InAu2Mg4 [R-3m] / hybrid DFT (HSE06) (remark: doubtful: it includes the strain energy of another functional's geometry) / formation energy: -0.39 eV atom⁻¹
CaFeCoC2 [I-4m2], (100) surface, 6.8 Å film / DFT (PBEsol) / ionization potential (IP): 4.42 eV
Nb3Au [Pm-3n] / OFR2 / atomic volume: 17.4 Å³/atom [lab value: volume 17.56 Å³/atom (diffraction)]
zinc sulfide [P3m1] / hybrid DFT (HSE06) / calculated maximum gap around the Fermi energy: 3.322 eV / calculated E_LUMO − E_HOMO: 3.322 eV [lab value: ZnS (sphalerite, F-43m): band gap 3.7 eV (0 K)]
CuInSn [R-3m], neutral H interstitial, 24-atom cell / DFT (r2SCAN) / max. displacement of host atoms: 0.239 Å
Sn2AgAuPd [P3m1] / hybrid DFT (HSE06) / DOS near E_F (about ±0.4 eV): 0.271 states/eV per atom
NbCrSr2O6 [C2/m] / hybrid DFT (HSE06) (remark: not the ground state) / calculated maximum gap around the Fermi energy: 3.237 eV / calculated E_LUMO − E_HOMO: 3.237 eV / largest single-site spin moment (m_max): 2.552 Bohr magnetons [lab value: NbCrSr2O6 (Fm-3m): band gap 2.36 eV (diffuse reflectance)]
Nb3Ti5C2N6 [Pm], Nb-site Sb (SbNb) (next to 1 C and 5 N), substituted fraction x = 1/6 / r2SCAN+SOC (remark: doubtful: it includes the strain energy of another functional's geometry) / ΔE_sub: 6.65 eV
In3Se4 [R-3m], In-site Hf (HfIn) (6-fold site), substituted fraction x = 1/12 / rVV10 / ΔE_sub: -1.02 eV
SnGa2MgN4 [Pm], neutral antisite Mg on the Sn sublattice (MgSn), 32-atom host supercell, chemical potentials taken from the elemental phases / AM05 (remark: doubtful: it includes the strain energy of another functional's geometry) / defect formation energy: 1.45 eV
Mg4IrZn [I4/mcm], Pt substituting for Ir, 1 in 8 / DFT (LDA) / DOS near E_F (about ±0.4 eV): 0.408 states/eV per atom
ScNa2KBr6 [R3], neutral Br vacancy defect (VBr) (next to 1 Sc), 40-atom host supercell / DFT (PBEsol) / total spin moment per cell: 1 Bohr magnetons / largest single-site spin moment (m_max): 0.278 Bohr magnetons